## orthorhombic Ba2 In1 Se5 Sm1 [No. 36]
RPBE results
lattice parameter a: 4.382 Å
lattice parameter b: 19.699 Å
c lattice constant: 13.708 Å
lab value: a = 4.287, b = 18.805, c = 13.25 Å (153 K, diffraction, on the paper's own axes)

## orthorhombic lithium nickel phosphate [No. 62]
r2SCAN results
lattice parameter a: 10.007 Å
lattice parameter b: 5.843 Å
c lattice constant: 4.668 Å
lab value: a = 10.02 Å (olivine, orthorhombic Pnma, Pnma setting, on the paper's own axes)

## orthorhombic Gd1 Ni1 [No. 63]
revPBE results
lattice parameter a: 3.826 Å
lattice parameter b: 10.535 Å
c lattice constant: 4.219 Å
lab value: a = 3.764, b = 10.329, c = 4.242 Å (diffraction, on the paper's own axes)

## skutterudite iridium triarsenide
B3LYP results
lattice parameter a: 8.618 Å
lab value: a = 8.467 Å (skutterudite, 298 K)

## orthorhombic cerium monosilicide [No. 62]
vdW-DF2 results
lattice parameter a: 8.458 Å
lattice parameter b: 4.007 Å
c lattice constant: 6.087 Å
lab value: a = 8.301, b = 3.966, c = 5.965 Å (295 K, neutron powder diffraction, on the paper's own axes)

## tetragonal palladium monoselenide [No. 135]
r2SCAN results
lattice parameter a: 11.688 Å
c lattice constant: 7.057 Å
lab value: a = 11.565, c = 6.998 Å (153 K, diffraction)

## triclinic In2 O16 Rb2 Te6 [No. 2]
B3LYP results
lattice parameter a: 5.882 Å
lattice parameter b: 7.837 Å
c lattice constant: 11.383 Å
interaxial angle alpha: 79.80 degrees
∠(a, c): 89.66 degrees
unit cell angle ∠(a, b): 72.61 degrees

## siderite (FeCO3) [R-3c]
r²SCAN+rVV10 results
lattice parameter a: 4.669 Å
c lattice constant: 15.136 Å
lab value: a = 4.692, c = 15.38 Å (siderite, single crystal, X-ray diffraction)